Calculated properties

| Compound | Symmetry | Case | Method | Remark | Result | expt. |
|---|---|---|---|---|---|---|
| CmO | Fm-3m | - | HSEsol | not the ground state | maximum spin magnetic moment on a single atom 6.438 Bohr magnetons | - |
| CaMgV4O10 | Amm2 | - | HSE06 hybrid DFT | - | maximum spin magnetic moment on a single atom 0.781 Bohr magnetons | - |
| ilmenite NiTiO3 | R-3 | - | AM05 | not the ground state | maximum spin magnetic moment on a single atom 1.498 Bohr magnetons | ordered moment 2.3 μB (for Ni, neutron diffraction) |
| Li2MnF5 | C2/c | - | r2SCAN+rVV10 | - | maximum spin magnetic moment on a single atom 3.422 Bohr magnetons | - |
| MgV2Cl6 | C2/m | - | r2SCAN meta-GGA | not the ground state | maximum spin magnetic moment on a single atom 2.621 Bohr magnetons | - |
| TiVO4 | - | (010) slab, ~8 Å thick ({100} of the parent tetragonal lattice), outermost O replaced by Se | HSE03 | - | maximum spin magnetic moment on a single atom 0.841 Bohr magnetons | - |
| Cs4RuO4 | - | (010) slab, roughly 13 angstroms thick, using the ordered phase's crystallographic axes, outermost oxygen atoms replaced by sulfur | DFT (PBEsol) | doubtful: the cells may differ in a second way, such as a distortion that only some of them made, so their differences needn't come from the stated change | maximum spin magnetic moment on a single atom 1.179 Bohr magnetons | - |
| YUO4 | I41/amd | - | HSE12s | - | maximum spin magnetic moment on a single atom 0.886 Bohr magnetons | - |
| Rb2K2HgP2 | R-3m | substitutional sulfur on the phosphorus site, 1-in-8 replacement | mTASK | - | maximum spin magnetic moment on a single atom 0.071 Bohr magnetons | - |
| samarium oxyfluoride (SmOF) | Pnma | (010) surface, t_film = 3.7 Å | r2SCAN meta-GGA | - | maximum spin magnetic moment on a single atom 4.903 Bohr magnetons | - |
| Li3CeSb2 | P-3m1 | (10-10) surface, 7.9 Å film | PBEsol+SOC | - | maximum spin magnetic moment on a single atom 0.781 Bohr magnetons; largest orbital moment magnitude on any atom 0.850 Bohr magnetons | - |
| LiNbO3-type zinc metatitanate | R3c | substitutional molybdenum on the zinc site, 1-in-8 replacement | mBEEF | doubtful: differences from other cells or methods may come from unequal k-meshes, smearings or other settings | maximum spin magnetic moment on a single atom 1.893 Bohr magnetons | - |
| Rb2IrO2F4 | C2/m | (110) surface, t_film = 15.5 Å | r2SCAN meta-GGA | - | maximum spin magnetic moment on a single atom 0.362 Bohr magnetons | - |
| MnAs2F12 | P-1 | free-standing 2D crystal, 1 ML | HSEsol | - | maximum spin magnetic moment on a single atom 4.472 Bohr magnetons | - |
| GeCu2O4 | C2/c | - | AM05 | - | maximum spin magnetic moment on a single atom 0.035 Bohr magnetons | GeCu2O4 (I41/amd): ordered moment 0.89 μB (for Cu, 2 K, neutron powder diffraction) |
| Mg2Cr2O7 | - | (110) slab, roughly 15 angstroms thick, using the ordered phase's crystallographic axes, outermost oxygen atoms replaced by sulfur | HISS | - | maximum spin magnetic moment on a single atom 1.561 Bohr magnetons | - |
| CoPtNi2 | I-4m2 | - | HSE06 hybrid DFT | - | maximum spin magnetic moment on a single atom 2.278 Bohr magnetons | - |
| potassium hexafluoroiridate(V) (KIrF6) | - | (11-20) slab, roughly 8 angstroms thick, using the ordered phase's crystallographic axes, outermost fluorine atoms replaced by chlorine | r2SCAN meta-GGA | - | maximum spin magnetic moment on a single atom 1.194 Bohr magnetons | - |
| Ba6Ni5O15 | R32 | - | AM05 | - | maximum spin magnetic moment on a single atom 1.482 Bohr magnetons | - |
| scheelite gadolinium niobate | - | (001) surface, t_film = 5.5 Å | HSEsol | - | maximum spin magnetic moment on a single atom 6.910 Bohr magnetons | - |
| Ca2NiO4 | Fd-3m | - | N12 | - | maximum spin magnetic moment on a single atom 1.837 Bohr magnetons | - |
| HMnNiO3 | Cmc21 | - | r2SCAN meta-GGA | - | maximum spin magnetic moment on a single atom 3.375 Bohr magnetons | - |
| HfTiBr6 | P-31m | - | MS-PBEl | doubtful | maximum spin magnetic moment on a single atom 0.929 Bohr magnetons | - |
| MoTlOI4 | C2 | - | r2SCAN meta-GGA | not the ground state | maximum spin magnetic moment on a single atom 0.472 Bohr magnetons | - |